DFT results

At the DFT (PBE) level, a Sb substitutional on S (site 4 of 4) in ordered W₀.₂₅Mo₀.₇₅S₂ (Pmm2, no. 25) (1 out of 16) (remark: doubtful: the moment doesn't fit the electron count, so bands are partly filled on this k-mesh) shows a computed widest gap near the Fermi level of 0.792 eV and a computed gap between filled and empty levels of 0.000 eV.
According to DFT (PBE), a neutral O vacancy (site 7 of 9) in LaYO₃ (P1, no. 1) (supercell of 30 atoms) has a computed widest gap near the Fermi level of 2.707 eV and a computed gap between filled and empty levels of 0.413 eV.
At the HSE03 level, a neutral Ba vacancy (site 2 of 2) in Ba2YInTe5 (P21) (36-atom cell) shows a computed widest gap near the Fermi level of 0.992 eV, a computed gap between filled and empty levels of 0.000 eV and a largest spin moment on one atom of 0.322 μB. Experiment gives undoped Ba2YInTe5 (Cmc21) a band gap of 1.36 eV (powder, diffuse reflectance).
At the r²SCAN+D4 level, a Hg substitutional on Al (6-fold site) in ordered In₀.₅Ga₀.₅AlO₃ (Cm, no. 8) (1 out of 6) shows a computed widest gap near the Fermi level of 1.975 eV and a computed gap between filled and empty levels of 0.256 eV.
At the DFT (PBE) level, a neutral Ge self-interstitial in ordered Sn₀.₂Si₀.₃Ge₀.₅ (C2, no. 5) (supercell of 30 atoms) shows a computed widest gap near the Fermi level of 0.400 eV and a computed gap between filled and empty levels of 0.000 eV.
According to DFT-LDA, ordered GeS₀.₅Se₀.₅ (P2₁/m, no. 11) has a computed widest gap near the Fermi level of 0.878 eV and a computed gap between filled and empty levels of 0.878 eV. Experiment gives GeS0.5Se0.5 (alloy, Pnma) a band gap of 1.38 eV (polarised absorption and photoreflectance).
According to HSE06@PBE, a neutral In-on-Al antisite (next to 4 P) in In2Al2P3As (Pmm2) (32-atom cell) has a computed widest gap near the Fermi level of 2.053 eV and a computed gap between filled and empty levels of 2.053 eV.
According to DFT-LDA, MgO (Pm3̄n, no. 223) has a computed widest gap near the Fermi level of 2.782 eV and a computed gap between filled and empty levels of 2.782 eV. Experiment gives MgO (phase not stated) a band gap of 7.8 eV (bulk value, approximate).
At the hybrid DFT (HSE06) level, a neutral Se vacancy in NaCuSe (P4/nmm, no. 129) (supercell of 24 atoms) shows a computed widest gap near the Fermi level of 1.565 eV and a computed gap between filled and empty levels of 1.565 eV.
According to DFT (PBEsol), Pb substituting for Na in Na2PtH6 (Fm-3m) (1 in 8) has a computed widest gap near the Fermi level of 2.275 eV and a computed gap between filled and empty levels of 0.000 eV.
At the DFT-LDA level, P substituting for S (site 2 of 3) in Sn4S7Se (R3m) (1 in 14) shows a computed widest gap near the Fermi level of 0.338 eV and a computed gap between filled and empty levels of 0.000 eV.
At the DFT (PBE) level, Se substituting for P (next to 6 Ba and 3 Li) in LiBaP (P-62m) (16.7% Se) shows a computed widest gap near the Fermi level of 0.656 eV and a computed gap between filled and empty levels of 0.000 eV.
According to hybrid DFT (HSE06), a neutral Ga-on-In antisite in ordered ScIn₀.₅Ga₀.₅O₃ (R3, no. 146) (supercell of 40 atoms) has a computed widest gap near the Fermi level of 4.589 eV and a computed gap between filled and empty levels of 4.589 eV.
At the rVV10 level, Pb3BrI5 (P3m1) shows a computed widest gap near the Fermi level of 1.946 eV and a computed gap between filled and empty levels of 1.946 eV.
According to r²SCAN+D3(BJ), Te substituting for I (site 1 of 2) in β-BiI (C2/m) (25% Te) has a computed widest gap near the Fermi level of 0.430 eV and a computed gap between filled and empty levels of 0.000 eV. As measured, undoped BiI (C2/m) has a band gap of 0.09 eV (ARPES).
According to HSEsol, ordered LiGa₀.₅Al₀.₅O₂ (C222₁, no. 20) has a computed widest gap near the Fermi level of 5.661 eV and a computed gap between filled and empty levels of 5.661 eV.